{"compound": "CdZnSSe", "space_group": "P3m1, no. 156", "system": "(0001) biaxial strain, ε = -1.6%", "method": "DFT-LDA", "mean atomic volume [Å³ per atom]": 22.1}
{"compound": "MgAl2Te4", "space_group": "R-3m, no. 166", "method": "PET-OMat-S+D3(BJ) (machine-learned potential)", "mean atomic volume [Å³ per atom]": 30.4}
{"compound": "SnSi3", "space_group": "P3m1", "system": "at 2 GPa", "method": "PET-OMAD-S (machine-learned potential)", "mean atomic volume [Å³ per atom]": 22.6}
{"compound": "Sn7C", "space_group": "P-43m, no. 215", "method": "GFN1-xTB (tight binding)", "mean atomic volume [Å³ per atom]": 28.1}
{"compound": "MgAgAl", "space_group": "Cmcm", "method": "EAM (force field)", "mean atomic volume [Å³ per atom]": 19.7}
{"compound": "Y2CoRu3P4", "space_group": "C222, no. 21", "system": "(001) biaxial strain, ε = +2%", "method": "DFT (PBEsol)", "mean atomic volume [Å³ per atom]": 15.2}
{"compound": "CdMg2Se3", "space_group": "Immm, no. 71", "method": "DFT (PBEsol)", "mean atomic volume [Å³ per atom]": 21.0}
{"compound": "Cs3CuF6", "space_group": "P-1, no. 2", "method": "HISS", "mean atomic volume [Å³ per atom]": 20.5}
{"compound": "RbCa2O6I", "space_group": "R-3, no. 148", "method": "SevenNet-l3i5 (machine-learned potential)", "mean atomic volume [Å³ per atom]": 16.3}
{"compound": "Ba2ScO3F", "space_group": "P4/nmm, no. 129", "system": "-2.4% strain applied along the [001] axis", "method": "vdW-DF-C09", "mean atomic volume [Å³ per atom]": 16.3}
{"compound": "wurtzite SiGe", "space_group": "P63mc, no. 186", "system": "at p = 2 GPa", "method": "GFN1-xTB (tight binding)", "mean atomic volume [Å³ per atom]": 22.6}
{"compound": "BaAg2Br8", "space_group": "I422, no. 97", "system": "-1% strain applied along the [110] axis", "method": "DFT (PBEsol)", "mean atomic volume [Å³ per atom]": 31.0}
{"compound": "ScIr2Ga", "space_group": "Fm-3m", "system": "-1% biaxial strain in the (110) plane", "method": "r2SCAN meta-GGA", "mean atomic volume [Å³ per atom]": 14.8}
{"compound": "Au2MnZrSe4", "space_group": "Fmm2, no. 42", "method": "PET-OMat-S+D3(BJ) (machine-learned potential)", "mean atomic volume [Å³ per atom]": 25.7}
{"compound": "In2SnBi2", "space_group": "C2/m", "system": "-1% biaxial strain in the (100) plane", "method": "DFT (PBEsol)", "mean atomic volume [Å³ per atom]": 28.1}
{"compound": "HfPt2Ni", "space_group": "P4/mmm, no. 123", "method": "SG4", "mean atomic volume [Å³ per atom]": 14.7}
{"compound": "GaAl2N3", "space_group": "I-4m2", "system": "-1% biaxial strain in the (001) plane", "method": "DFT-LDA", "mean atomic volume [Å³ per atom]": 10.4}
{"compound": "VMo2AlC2", "space_group": "P63/mmc", "method": "SevenNet-0 (machine-learned potential)", "mean atomic volume [Å³ per atom]": 12.0}
{"compound": "CaZnGe", "space_group": "P63/mmc", "method": "PET-MAD-S 1.6 (machine-learned potential)", "mean atomic volume [Å³ per atom]": 21.6}
{"compound": "CsKTe", "space_group": "F-43m, no. 216", "method": "DFT (PBEsol)", "mean atomic volume [Å³ per atom]": 50.8}
{"compound": "Ti5Cu3", "space_group": "P-4m2, no. 115", "method": "DFT (PBEsol)", "mean atomic volume [Å³ per atom]": 14.3}
{"compound": "GeS", "space_group": "P3m1, no. 156", "method": "rev-vdW-DF2", "mean atomic volume [Å³ per atom]": 23.5, "expt.": "GeS (Pnma): volume 20.48 Å³/atom (diffraction)"}
{"compound": "Ca2GaIO6", "space_group": "R3, no. 146", "method": "HSE06 hybrid DFT", "mean atomic volume [Å³ per atom]": 15.0}
{"compound": "Hf2ScMn3Ge3", "space_group": "Amm2, no. 38", "method": "PET-OMat-S (machine-learned potential)", "mean atomic volume [Å³ per atom]": 16.1}
{"compound": "YNi4In", "space_group": "F-43m", "method": "SCAN+rVV10", "mean atomic volume [Å³ per atom]": 13.9}
{"compound": "PdIn2", "space_group": "P4/nmm, no. 129", "method": "r2SCAN meta-GGA", "mean atomic volume [Å³ per atom]": 21.1}
{"compound": "InSbGeTe4", "space_group": "R3m, no. 160", "system": "(0001) biaxial strain, ε = +1%", "method": "r2SCAN+rVV10", "mean atomic volume [Å³ per atom]": 30.6}
{"compound": "K2Li2SeTe", "space_group": "P4mm, no. 99", "system": "-1.2% strain applied along the [110] axis", "method": "r2SCAN meta-GGA", "mean atomic volume [Å³ per atom]": 27.0}
{"compound": "Ti2RhPtGa2", "space_group": "P-6m2", "system": "+2.4% biaxial strain in the (0001) plane", "method": "HSE06 hybrid DFT", "mean atomic volume [Å³ per atom]": 15.2}
{"compound": "MgCdS2", "space_group": "I41/amd, no. 141", "method": "AM05", "mean atomic volume [Å³ per atom]": 18.8}
{"compound": "HfNi5", "space_group": "Cmmm, no. 65", "method": "r2SCAN meta-GGA", "mean atomic volume [Å³ per atom]": 11.9}
{"compound": "CaRh2GaSi", "space_group": "I4mm, no. 107", "system": "at p = 5 GPa", "method": "PET-OMat-S (machine-learned potential)", "mean atomic volume [Å³ per atom]": 17.0}